First-principles data

Ge2MoRu2Si4 (space group Cm) | PET-OMAD-S (machine-learned potential) | lowest Γ-point phonon frequency excluding acoustic modes (imaginary reported as negative): 123.9 cm^-1
Al4N6ScY (space group Cm), -0.75% biaxial strain in the (001) plane | DFT (r2SCAN) | CBM effective mass: 0.46 m₀
Ga2TeSe (space group P63mc) | GW (G₀W₀@PBE) | calculated minimum direct band gap: 1.113 eV [observed: GaTe0.5Se0.5 (alloy, monoclinic, C2/m): band gap 1.8 eV (nanostructure, photoluminescence)]
vacancy-ordered double perovskite Rb2SnCl6 (space group Fm-3m), +1.5% uniaxial strain along [110] | DFT (PBEsol) (remark: without LO-TO splitting) | highest-frequency Γ mode without LO–TO splitting: 302 cm^-1 [observed: Rb2SnCl6 (Fm-3m): highest zone-centre phonon 318 cm⁻¹ (at room temperature, by Raman spectroscopy, on small crystals)]
Co2Fe15Sm2 (space group Cm) | DFT (PBE) | formation enthalpy: 0.0 eV/atom
TiZr2Al (space group R-3m) | SevenNet-l3i5 (machine-learned potential) | formation enthalpy: -0.2 eV/atom
Ga2InN3 (space group Immm) | DFT (PBEsol) | bulk modulus: 206 GPa
Al2CoRu (space group P4/mmm), -2.4% biaxial strain in the (001) plane | DFT-LDA | lowest Γ-point phonon frequency excluding acoustic modes (imaginary reported as negative): 190.4 cm^-1
Al2Ga3Sb5 (space group I-4m2) | AM05 | average volume per atom: 29 Å3/atom
MoNa4O8W (space group F-43m), +1.2% uniaxial strain along [110] | HSE06@PBE | calculated minimum direct band gap: 6.413 eV
Cl2Fe (space group P42/mnm) | DFT (PBE) (remark: not the ground state; without LO-TO splitting) | highest-frequency Γ mode without LO–TO splitting: 275 cm^-1
hcp Cu (space group P63/mmc) | DFT (r2SCAN) | bulk modulus: 161 GPa [observed: Cu (Fm-3m): bulk modulus 137 GPa]
monoclinic InSe | optB88-vdW (remark: without LO-TO splitting) | highest-frequency Γ mode without LO–TO splitting: 204 cm^-1 [observed: InSe (gamma (layered), R3m): highest zone-centre phonon 227 cm⁻¹ (Raman)]
B2 AlNi (space group Pm-3m), at 4 GPa | DFT (PBEsol) | DOS within ~0.2 eV of EF: 0.398 states/eV per atom | mean Fermi velocity ⟨vF⟩: 7.561 10⁵ m/s | direction-averaged Drude plasma frequency: 7.357 eV | bulk resistivity × MFP, directional mean: 7.153 10⁻¹⁶ Ω m²
ReSSe (space group R3m) | PET-OMAD-S (machine-learned potential) (remark: doubtful: it includes the strain energy of another functional's geometry) | formation enthalpy: -0.2 eV/atom
SiC (space group P3m1) | WC | calculated E_gap: 0.7 eV [observed: SiC (4H, P63mc): band gap 3.26 eV (below 5 K)]